Computed values

Calculations on Nb3Ru (P4/mmm, tetragonal) with r2SCAN meta-GGA yield a formation energy of -0.25 eV/atom. With r2SCAN meta-GGA, we obtain for WCoAl5 (P4/mmm, tetragonal) a formation energy of -0.16 eV/atom. Calculations on HgSbAs (R3m, rhombohedral) with PET-OMat-S (machine-learned potential) (remark: doubtful: it relaxed to a cell whose proportions differ from the given one's by over 8%) yield a formation energy of 0.04 eV/atom. With PET-MAD-S 1.6+D3(BJ) (machine-learned potential), we obtain for RbMg4Sb3 (P4/mmm) a formation energy of -0.63 eV/atom. With HSE06+D3(BJ), we obtain for ordered Hf0.8Zr0.2SSe (P3m1, trigonal) (remark: doubtful: it includes the strain energy of another functional's geometry) a formation energy of -1.69 eV/atom. With TPSS, we obtain for Ti3ZnAl3Si2 (P-62m) (remark: doubtful: it includes the strain energy of another functional's geometry) a formation energy of -0.43 eV/atom. Calculations on HfTi2Ru3Al6 (Imm2, orthorhombic) with MS2 (remark: doubtful: it includes the strain energy of another functional's geometry) yield a formation energy of -0.53 eV/atom. Calculations on TaZrN (P4/nmm) with r2SCAN meta-GGA yield a formation energy of -0.83 eV/atom. Calculations on GaSiP (R3m) with TM (remark: doubtful: it includes the strain energy of another functional's geometry) yield a formation energy of -0.22 eV/atom. Calculations on Sc2SbSe (P-6m2) with rSCAN yield a formation energy of -1.46 eV/atom. Calculations on Pt3Hg2 (P-3m1, trigonal) with AM05 (remark: doubtful: it includes the strain energy of another functional's geometry) yield a formation energy of 0.11 eV/atom. With r2SCAN meta-GGA, we obtain for ZnPb4Se2Te3 (I-4m2, tetragonal) a formation energy of -0.36 eV/atom. Calculations on VW2CN2 (Amm2, orthorhombic) with HSE06 hybrid DFT (remark: doubtful: it includes the strain energy of another functional's geometry) yield a formation energy of -0.42 eV/atom. With optB86b-vdW, we obtain for Ca2Pt3Zn (R-3m, rhombohedral) a formation energy of -0.92 eV/atom. Calculations on MoNi6In (P4/mmm, tetragonal) with DFT-LDA yield a formation energy of -0.13 eV/atom. With SevenNet-l3i5 (machine-learned potential), we obtain for Cu3Au-type CrPt3 a formation energy of -0.28 eV/atom. Calculations on RbPtO6I (P312, trigonal) with DFT-LDA yield a formation energy of -1.12 eV/atom. Calculations on germanium(IV) sulfide (P63/mmc, hexagonal) with optB88-vdW (remark: doubtful: it includes the strain energy of another functional's geometry) yield a formation energy of -0.02 eV/atom. Measurements on GeS2 (P21/c) find a formation enthalpy of -125 kJ/mol (at 298 K, by fluorine bomb calorimetry). Calculations on Ta2IrAl3 (P63/mmc, hexagonal) with mBEEF yield a formation energy of -0.62 eV/atom. With SevenNet-0 (machine-learned potential), we obtain for Sc3Zn2Cd (P4/mmm) a formation energy of -0.36 eV/atom. Calculations on ordered Cs0.2K0.8Cl0.2I0.8 (Immm, orthorhombic) with r2SCAN meta-GGA yield a formation energy of -1.89 eV/atom. Calculations on ScRhAu4 (C2/m, monoclinic) with PET-OMAD-S (machine-learned potential) yield a formation energy of -0.42 eV/atom. Calculations on Ba4Zr3O10 (I4/mmm) with MACE-MPA-0 (machine-learned potential) yield a formation energy of -3.31 eV/atom. With HSE06 hybrid DFT, we obtain for NaZnCl3 (R-3, rhombohedral) a formation energy of -1.51 eV/atom. Calculations on Mo5Cu (P4/mmm, tetragonal) with MACE-MPA-0 (machine-learned potential) yield a formation energy of 0.17 eV/atom. With SG4, we obtain for Ge2BiAsTe5 (Cm, monoclinic) a formation energy of -0.05 eV/atom. With PET-OMat-S+D3(BJ) (machine-learned potential), we obtain for ordered AlP0.2Sb0.8 (I-4, tetragonal) a formation energy of -0.15 eV/atom. Calculations on Rh2In3 (P-3m1, trigonal) with DFT-LDA yield a formation energy of -0.38 eV/atom. With r2SCAN+D4, we obtain for AuBiO2 (C2/m, monoclinic) (remark: doubtful: it includes the strain energy of another functional's geometry) a formation energy of -0.79 eV/atom. With DFT-LDA, we obtain for LaYGaSi (F-43m, cubic) a formation energy of -0.53 eV/atom. With DFT (PBEsol), we obtain for TiPd (P21/m) a formation energy of -0.57 eV/atom. Calculations on BaCa (Pmmn) with HSE06 hybrid DFT (remark: doubtful: it includes the strain energy of another functional's geometry) yield a formation energy of 0.07 eV/atom.